DFT results

r²SCAN predicts that hcp Ir (P6<sub>3</sub>/mmc, #194) (biaxially strained by -1% in the (0001) plane) (remark: doubtful) has a mean Fermi speed of 5.651 10⁵ m/s.
EAM (force field) predicts that hcp Zr (+0.5% axial strain in the [0001] direction) has a lowest optical-branch frequency at the BZ center (negative for an imaginary mode) of 86.46 cm⁻¹.
PBEsol predicts that a freestanding sheet of MoSe<sub>2</sub> (+2.4% in-plane uniaxial strain perpendicular to the shortest lattice vector, other dimensions fixed) has a lowest optical-branch frequency at the BZ center (negative for an imaginary mode) of 165.5 cm⁻¹.
PBEsol predicts that NbC (P6<sub>3</sub>/mmc, #194) (lattice fixed to that of NbN) has an average DOS within approximately ±0.2 eV of the Fermi level of 0.695 states/eV per atom, a mean Fermi speed of 4.055 10⁵ m/s, a shear modulus (VRH average) of 160.9 GPa, a Hill-averaged Young's modulus of 425.1 GPa, a second-order elastic constant C<sub>11</sub> of 568.1 GPa and a second-order elastic constant C<sub>12</sub> of 255.8 GPa. Measurements on unstrained NbC (Fm-3m) find a shear modulus of 198 GPa (room-temperature experiment of Brown et al. 1966) and a Young's modulus of 580 GPa.
LDA predicts that HfGeO<sub>4</sub> (I-4m2, #119) has a cell parameter a of 3.781 Å, a lattice constant c of 10.05 Å, a mass per unit volume of 7.281 g/cm³ and an average distance from each atom to its closest neighbor of 1.912 Å.
PBE predicts that W<sub>2</sub>MoO<sub>9</sub> (Cmmm, #65) (biaxially strained by +0.75% in the (001) plane) (remark: doubtful: the gap is so narrow that the bands may be inverted) has a hole effective mass (harmonic mean over directions) of 1.921 m₀.
MACE-MPA-0 (machine-learned potential) predicts that a freestanding sheet of Sb<sub>2</sub>Te<sub>3</sub> has a lowest optical-branch frequency at the BZ center (negative for an imaginary mode) of 46.49 cm⁻¹.
GLLB-SC predicts that Ta<sub>3</sub>NbN<sub>4</sub>O<sub>4</sub> (Cm, #8) (biaxially strained by -3% in the (100) plane) has an average electron effective mass of 0.79 m₀.
SevenNet-l3i5 (machine-learned potential) gives PtNi<sub>3</sub>GeSi<sub>3</sub> (Pm, #6) (-1.5% axial strain in the [100] direction) an E<sub>strain</sub> of 0.959 meV atom⁻¹ and a longitudinal stress in uniaxial tension (+) or compression (−) of -1.570 GPa.
PBEsol gives a freestanding sheet of Hf<sub>3</sub>VSe<sub>8</sub> (+0.8% equibiaxial in-plane strain) (remark: doubtful) an E<sub>strain</sub> of 1.204 meV atom⁻¹ and a mean normal membrane stress (tension positive) of 0.617 N/m.
r²SCAN gives β-Cu<sub>2</sub>HgI<sub>4</sub> (biaxially strained by +2.4% in the (100) plane) a hole effective mass (harmonic mean over directions) of 0.528 m₀, an E<sub>strain</sub> of 2.302 meV atom⁻¹ and a mean in-plane normal stress in the tension-positive convention of 0.483 GPa.
PBE gives Ga5AlN3Sb3 (Pm) an atomic volume of 22.8 Å³ per atom.
SCAN gives LuTaO<sub>4</sub> (Pc, #7) (remark: doubtful: it includes the strain energy of another functional's geometry) a heat of formation of -3.52 eV/atom.
PW91 predicts that ilmenite TiFeO<sub>3</sub> (R-3, #148) has an average DOS within approximately ±0.2 eV of the Fermi level of 0.438 states/eV per atom, a spin polarization around the Fermi energy of -100 % and a largest on-site spin moment of 3.563 Bohr magnetons. In the lab, it shows an ordered moment of 4 μB (ilmenite, for Fe).
PET-OMAD-S (machine-learned potential) gives ordered Ge<sub>0.5</sub>Si<sub>0.5</sub>O<sub>2</sub> (P-6m2, #187) an atomic volume of 18.9 Å³ per atom.
LDA gives TiN (under biaxial strain of +1.5% in the (001) plane, other dimensions fixed) an average DOS within approximately ±0.2 eV of the Fermi level of 0.424 states/eV per atom and a mean Fermi speed of 7.010 10⁵ m/s.
PBE gives TaVO<sub>5</sub> (C2/m, #12) (biaxially strained by -1% in the (001) plane) a calculated E<sub>gap</sub> of 1.71 eV.
PBE+U gives MnZr<sub>2</sub>O<sub>5</sub> (Cmcm, #63) a cell parameter a of 4.007 Å, a cell length b of 10.58 Å and a lattice constant c of 10.79 Å.
PBEsol gives KMnS<sub>2</sub> (C2/c, #15) (+0.8% axial strain in the [100] direction) (remark: doubtful: the gap is so narrow that the bands may be crossed or inverted) a calculated E<sub>gap</sub> of 0.14 eV.
r²SCAN gives HfZr<sub>4</sub>NbN<sub>6</sub> (Cm, #8) (biaxially strained by -3% in the (001) plane) an average DOS within approximately ±0.4 eV of the Fermi level of 0.307 states/eV per atom, an E<sub>strain</sub> of 41.37 meV atom⁻¹ and a mean in-plane normal stress in the tension-positive convention of -19.76 GPa.
SevenNet-l3i5 (machine-learned potential) gives Ba<sub>3</sub>ZrSn<sub>2</sub>O<sub>9</sub> (P-3m1, #164) a shear modulus (VRH average) of 88.88 GPa, a Hill-averaged Young's modulus of 221.5 GPa, a second-order elastic constant C<sub>11</sub> of 262.2 GPa, a second-order elastic constant C<sub>12</sub> of 85.54 GPa, a second-order elastic constant C<sub>13</sub> of 87.86 GPa and a second-order elastic constant C<sub>33</sub> of 261.6 GPa.
revPBE predicts that a freestanding sheet of VZrS<sub>4</sub> has a magnetic moment per atom of 0.17 μB per atom.
PBE gives HfV<sub>3</sub>O<sub>8</sub> (Immm, #71) an atomic volume of 10.7 Å³ per atom.
PBEsol gives ZnC2Se2 (Pc) (on the lattice of CdC2Se2) an average distance from each atom to its closest neighbor of 1.837 Å and an average nearest-neighbor distance at the 3-coordinate Zn site of 2.267 Å.
HSE06@PBE gives ZnO ([1-100] axis strained by +2%, remaining dimensions unchanged) a calculated E<sub>gap</sub> of 2.61 eV. Experimentally, unstrained ZnO (adamantine, P63mc) has a band gap of 3.3 eV (300 K).
r²SCAN predicts that PtPdNi<sub>2</sub>Si<sub>4</sub> (Pm, #6) (biaxially strained by -1.2% in the (010) plane) has an average DOS within approximately ±0.2 eV of the Fermi level of 0.307 states/eV per atom.
PBE gives Hf3N2O3 (Cmcm) (at 8 GPa) an atomic volume of 13.5 Å³ per atom.
PBEsol gives AgCu<sub>3</sub>O<sub>2</sub> (R-3m, #166) (at a pressure of 8 GPa) (remark: doubtful) a lattice constant c of 9.086 Å.
PBE gives Cu<sub>4</sub>S<sub>2</sub>TeSe (P-6m2, #187) an average DOS within approximately ±0.2 eV of the Fermi level of 0.689 states/eV per atom.
LDA gives orthorhombic OsB<sub>2</sub> (at a pressure of 12 GPa) an average DOS within approximately ±0.2 eV of the Fermi level of 0.204 states/eV per atom.
WC predicts that Na<sub>6</sub>PBi (P-6m2, #187) has a lowest optical-branch frequency at the BZ center (negative for an imaginary mode) of 58.87 cm⁻¹.
MACE-MPA-0 (machine-learned potential) gives Ga<sub>5</sub>NP<sub>2</sub>As<sub>2</sub> (R3m, #160) a shear modulus (VRH average) of 29.66 GPa, a Hill-averaged Young's modulus of 78.63 GPa, a second-order elastic constant C<sub>11</sub> of 108.9 GPa, a second-order elastic constant C<sub>12</sub> of 64.76 GPa, a second-order elastic constant C<sub>13</sub> of 44.71 GPa and a second-order elastic constant C<sub>33</sub> of 151.2 GPa.